First-principles data

[GGA-PBE] tetragonal SrTiO3 in I4/mcm, -1.5% uniaxial strain along [001]: theoretical direct band gap = 1.934 eV [lab value: unstrained SrTiO3 (perovskite, I4/mcm): band gap = 3.26 eV (single crystal, 3 K, optical absorption)]
[MACE-MPA-0 (machine-learned potential)] Ni5Si3 in Cmmm, #65: Hill shear modulus = 72.26 GPa, aggregate Young's modulus Y (VRH) = 191.6 GPa, Voigt-Reuss-Hill Poisson ratio ν_VRH = 0.326, polycrystalline longitudinal sound velocity = 6.261 km s⁻¹, speed of sound (shear waves, polycrystal) = 3.182 km s⁻¹, θ_D^el = 477.6 K [lab value: Ni5Si3 (phase not stated): Young's modulus = 176.58 GPa]
[r²SCAN] NiCuAl2 in P2/m, #10, +0.5% (001) biaxial strain: DOS near E_F (about ±0.2 eV) = 0.342 states/eV per atom, average v_F = 7.063 10⁵ m/s
[GGA-PBEsol] ScAlP2 in P3m1: mass density = 2.428 g cm⁻³, mean nearest-neighbor separation = 2.411 Å, a-axis length = 4.000 Å, cell parameter along the c axis = 6.606 Å, mean Sc-site bond distance (CN = 4) = 2.514 Å
[SevenNet-l3i5 (machine-learned potential)] NiZrO3 in R3c, #161: lowest optical phonon frequency at Γ (imaginary shown as negative) = 145.8 cm-1
[SevenNet-0 (machine-learned potential)] Zr4GaAlC2 in P-6m2, #187: elastic constant C44 = 46.53 GPa
[GGA-PBE] stannite CZTSe, +0.5% (100) biaxial strain: energy relative to the unstrained structure = 0.235 meV atom⁻¹, half-trace of the in-plane stress tensor (compression negative) = 0.315 GPa
[LDA] β-Bi2Pd: DOS near E_F (about ±0.2 eV) = 0.429 states/eV per atom, average v_F = 8.411 10⁵ m/s
[PBE+D2] Co3Pd2Ni3 in Pm, #6, +2% (001) biaxial strain: magnetic moment = 1.05 μB per atom
[r²SCAN] SnO (tin monoxide) in Cmce, #64: theoretical energy gap = 1.69 eV [lab value: SnO (P4/nmm): band gap = 0.7 eV]
[GFN1-xTB (tight binding)] Be4Se3S in P-43m, -3% biaxial strain in the (111) plane, other dimensions held: lowest optical phonon frequency at Γ (imaginary shown as negative) = 168.4 cm-1
[r²SCAN] InGa2Al2P5 in Cm, #8: formation energy from the elements = -0.57 eV per atom
[GGA-PBE] Ti2MoNbRu4 in Pmmm, #47, -3.6% biaxial strain in (100), no Poisson relaxation: DOS near E_F (about ±0.2 eV) = 0.787 states/eV per atom, energy relative to the unstrained structure = 71.24 meV atom⁻¹, half-trace of the in-plane stress tensor (compression negative) = -22.92 GPa
[GGA-PBEsol] Fe2Co3Ni3 in P-4m2, #115, -0.8% (001) biaxial strain: lattice strain Δd/d_0 of the (001) planes = 0.999 %
[PBE+D4] RbLi2Sb in Fm-3m, #225: lowest optical phonon frequency at Γ (imaginary shown as negative) = 92.47 cm-1
[AM05] Ti3Ta2Nb3C4 in P3m1, #156, +3.6% (0001) biaxial strain: atomic volume = 14.1 A^3/atom
[GGA-PBEsol] Pd4InBi in P-6m2, #187: mass density = 12.08 g cm⁻³, mean nearest-neighbor separation = 2.689 Å, a-axis length = 4.596 Å, cell parameter along the c axis = 5.631 Å, average distance from the Pd site to its first coordination shell = 2.865 Å
[rev-vdW-DF2] Al2SbI in P-6m2, #187, with the lattice vectors of Ga2SbI: mean nearest-neighbor separation = 2.835 Å, average distance from the Al site to its first coordination shell = 2.812 Å
[SevenNet-0 (machine-learned potential)] K2AuF4 in C2/m, #12, input structure in space group P2/c: energy relative to the C2/m phase = 0.00 meV atom⁻¹
[PBE+D3(BJ)] V2S3Se in P-6m2, #187, P-6m2 configuration, 20% heteroatomic pairs: atomic volume = 17.1 A^3/atom
[GGA-PBEsol] Pb3C2Ge in P63mc: formation energy from the elements = 1.20 eV per atom
[GGA-PBE] Ni3Al (trinickel aluminide) in Fm-3m, #225: average v_F = 2.983 10⁵ m/s
[GGA-PBE] Sc4AlN5 in R-3m, #166, shear strain of +1.2% between the [11-20] and [1-100] directions: theoretical direct band gap = 1.268 eV
[GGA-PBEsol] Sn5C3 in P-43m, #215: mass density = 6.522 g cm⁻³, mean nearest-neighbor separation = 2.320 Å, a-axis length = 5.432 Å, mean C-site bond distance (CN = 4) = 2.279 Å
[PET-MAD-S 1.6 (machine-learned potential)] TiMo in Imma, #74: formation energy from the elements = -0.17 eV per atom
[GGA-PBE] Ga2AlPAs2 in I-4m2, +1% biaxial strain in the (001) plane (remark: doubtful): average high-frequency dielectric constant = 11.80, n_∞ (orientational average) = 3.435
[GGA-PBE] InI3 (indium(III) iodide), nanosheet: a-axis length = 7.456 Å, mean nearest-neighbor separation = 2.962 Å, out-of-plane distance between the outermost atoms = 3.439 Å
[GGA-PBEsol] BaSrTi2O6 (BST50) in P4/mmm, #123, under uniaxial strain of +1% in the [001] direction: mean transverse normal strain = -0.242 %
[GGA-PBEsol] TaSbO5 in Pm, #6, -4.5% (001) biaxial strain: a-axis length = 3.693 Å, b = 3.662 Å, cell parameter along the c axis = 6.687 Å, mass density = 7.198 g cm⁻³, mean nearest-neighbor separation = 1.904 Å, shortest Ta–neighbor distance in the first coordination shell = 1.902 Å
[RPBE] omega-tantalum: DOS near E_F (about ±0.2 eV) = 1.073 states/eV per atom, average v_F = 4.539 10⁵ m/s
[PW91] HfN (hafnium nitride) in P63/mmc, #194, under uniaxial strain of +1.2% in the [0001] direction (remark: doubtful): average v_F = 5.042 10⁵ m/s
[r²SCAN] FePb2TaSe6 in Fm-3m, #225 (remark: doubtful: it includes the strain energy of another functional's geometry): formation energy from the elements = -0.31 eV per atom